WC gives a lead atom occupying a vanadium lattice site in paramontroseite O₂V in Pnma, #62 (1/8 substitution) a mean density of states in a window of roughly ±0.4 eV centred on EF of 0.437 states/eV per atom, a degree of spin polarisation around EF of 77.76 %, a total spin magnetic moment of the cell of 5 μB and a highest spin moment of any atom of 1.010 μB.

HSE06 predicts that a sulfur atom occupying a nitrogen lattice site in GaHf₃N₂ in P6₃/mmc, #194 (1/16 substitution) has a substitutional energy of 2.23 eV.

BEEF-vdW gives CaAg11Zn in P-1 a mean density of states in a window of roughly ±0.4 eV centred on EF of 0.311 states/eV per atom.

PBEsol predicts that Re substituting for Mg in wurtzite MgTe in P63mc (1 in 24) has a substitutional energy of 6.08 eV.

r²SCAN+rVV10 predicts that Al₅NbNi₄ in P4/mmm, #123 has a ΔEf of -0.62 eV atom⁻¹.

mBEEF gives Ag₂PdY₃ in P4/mmm, #123 a mean density of states in a window of roughly ±0.4 eV centred on EF of 0.673 states/eV per atom.

HSE06 predicts that the (001) facet of O₇P₂Zr in Pnnm, #58 (film 10.9 angstroms in thickness) has an ionization energy of 9.29 eV.

LDA gives ordered Sn₀.₇₅Ge₀.₂₅O₂ in Pmmm, #47 a theoretical largest energy gap near the Fermi level of 0.558 eV and a theoretical electronic gap between occupied and empty levels of 0.558 eV.

In the lab, Cs2NaFeCl6 (Fm-3m) shows an optical gap of 2.1 eV (roughly, at room temperature, by optical absorption and photoluminescence, on a single crystal). r2SCAN gives Br substituting for Cl in Cs2NaFeCl6 in I4/mmm (1 in 18) a theoretical largest energy gap near the Fermi level of 1.439 eV and a theoretical electronic gap between occupied and empty levels of 1.439 eV.

PBEsol predicts that the (110) surface of TiNbVIr in F-43m (6.5 Å film) has a surface energy σ of 2.74 J m⁻².

PBEsol gives NiSc₆Zn₅ in Cmmm, #65 (remark: without LO-TO splitting) a top zone-centre optical mode of 253 1/cm.

PET-OMat-S (machine-learned potential) gives ErCu2Si2 in I4/mmm a V/N of 15.5 A^3/atom.